| crystal | space group | case | theory | remark | result | experimental value |
|---|---|---|---|---|---|---|
| In2YBa | P4/mmm | - | PET-OMAD-S (machine-learned potential) | without LO-TO splitting | ω_max(Γ) 127 cm^-1 | - |
| HfSH2 | I4mm | - | DFT (r2SCAN) | - | V/N 12 Å³ per atom | - |
| Ti3V3Al2C4 | P-3m1 | - | hybrid DFT (HSE06) | - | V/N 12 Å³ per atom | - |
| AlGa2BP4 | P-42m | - | DFT (LDA) | - | V/N 17 Å³ per atom | - |
| In2Se5 | I4/m | - | PET-OMAD-S (machine-learned potential) | without LO-TO splitting | ω_max(Γ) 235 cm^-1 | - |
| NiPd4 | I4/mmm | - | DFT-PBEsol | - | elastic stiffness coefficient c13 179.8 GPa; elastic stiffness coefficient c33 250.7 GPa; elastic stiffness coefficient c44 104.8 GPa; largest atomic spin magnetic moment 0.921 μB; Poisson's ratio (Hill) 0.345; speed of sound (longitudinal, polycrystalline) 5.070 km/s | - |
| B7N4P3 | I-4m2 | - | r2SCAN+rVV10 | - | V/N 8 Å³ per atom | - |
| Ge6S3Se2Te | C2/m | - | PET-MAD-S 1.6 (machine-learned potential) | - | modulus of rigidity (Hill average) 27.56 GPa; Young's modulus E in the Hill approximation 66.28 GPa; Poisson's ratio (Hill) 0.203; speed of sound (longitudinal, polycrystalline) 3.867 km/s; transverse sound velocity vt of the polycrystalline aggregate 2.362 km/s; Debye characteristic temperature from elastic data 273.4 K | - |
| NaNO3 | R32 | - | SevenNet-0 (machine-learned potential) | without LO-TO splitting | ω_max(Γ) 1335 cm^-1 | NaNO3 (R-3c): highest zone-centre phonon = 1384 cm⁻¹ (powder, film, micro-Raman) |
| ZnPd3CuHf | R3m | at the lattice parameters of HfMn3CuZn | DFT (r2SCAN) | - | min. optical phonon freq. at Γ (imag. as negative) -131.5 cm^-1 | - |
| Rh5Mg | R32 | under biaxial strain of -2.4% in the (0001) plane | HSE12s | - | V/N 13 Å³ per atom | - |
| InCu2BaS4 | I222 | - | DFT (r2SCAN) | - | V/N 22 Å³ per atom | - |
| CuAgLaSc | F-43m | - | r2SCAN+SOC | - | computed E_gap 0.0 eV | - |
| gamma-MoC | P-6m2 | under biaxial strain of +2% in the (0001) plane | AM05 | - | DOS within ~0.2 eV of EF 0.221 states/eV per atom; ⟨vF⟩ 5.671 10⁵ m/s; strain-induced change in total energy 18.88 meV atom⁻¹; mean in-plane stress (negative in compression) 14.91 GPa | - |
| HgZn2SeTe2 | Cm | - | DFT-PBEsol | - | formation energy per atom -0.4 eV per atom | - |
| Na2CsSbSe2S2 | Fmm2 | - | DFT-PBEsol | - | speed of sound (longitudinal, polycrystalline) 2.550 km/s; transverse sound velocity vt of the polycrystalline aggregate 1.307 km/s; Debye characteristic temperature from elastic data 139.8 K | - |
| In7N3As3Sb | Imm2 | under uniaxial strain of -2.4% in the [001] direction | DFT-PBEsol | - | DOS within ~0.4 eV of EF 0.155 states/eV per atom; strain-induced change in total energy 1.417 meV atom⁻¹; applied uniaxial stress (σ > 0 for tension) -0.842 GPa | - |
| Cs2SrPbBi2 | P-4m2 | - | HSE12 | - | compression modulus 15 GPa | - |
| Zn5CdSe3Te3 | P3m1 | - | PET-OMAD-S (machine-learned potential) | - | elastic stiffness coefficient c44 18.24 GPa; Poisson's ratio (Hill) 0.318; speed of sound (longitudinal, polycrystalline) 3.780 km/s; transverse sound velocity vt of the polycrystalline aggregate 1.952 km/s; Debye characteristic temperature from elastic data 219.4 K | - |
| MoAl2Sr2BaO9 | P-3m1 | - | DFT-PBEsol | - | static dielectric constant 28 | - |
| Cd4BeSSe4 | Imm2 | - | DFT (r2SCAN) | - | V/N 25 Å³ per atom | - |
| Hg2CdS2Se | R3m | - | DFT (r2SCAN) | - | V/N 27 Å³ per atom | - |
| Ge5SSe2Te2 | Cm | - | HSE12s | doubtful | directionally averaged hole effective mass (harmonic mean) 0.323 m_0 | - |
| Al6CuAg | Fm-3m | - | PET-OMAD-S (machine-learned potential) | - | speed of sound (longitudinal, polycrystalline) 5.635 km/s; transverse sound velocity vt of the polycrystalline aggregate 2.789 km/s; Debye characteristic temperature from elastic data 374.9 K | - |
| AgMgSr4 | P4/mmm | - | MACE-MPA-0 (machine-learned potential) | - | min. optical phonon freq. at Γ (imag. as negative) 37.21 cm^-1 | - |
| Pd5Ge | C2/m | - | HISS | - | V/N 15 Å³ per atom | - |
| Al3CuP2Se2 | P-4m2 | - | r2SCAN+D3(BJ)-ATM | doubtful | static dielectric constant 9 | - |
| Ni3Fe3Sb2As | P-6 | - | r2SCAN+rVV10 | not the ground state | net magnetic moment μ 0.9 μB/atom | - |
| YLa2Mg | P4mm | - | DFT (LDA) | - | DOS within ~0.2 eV of EF 1.208 states/eV per atom; ⟨vF⟩ 2.905 10⁵ m/s | - |
| Sb4S4I3Cl | Cm | - | PET-OMat-S+D3(BJ) (machine-learned potential) | - | V/N 29 Å³ per atom | - |
| W2N | P63/mmc | +1.5% biaxial strain in the (10-10) plane | DFT-PBEsol | - | V/N 12 Å³ per atom | - |
| CdBeSi2P4 | I-4 | - | DFT-PBEsol | - | formation energy per atom -0.3 eV per atom | - |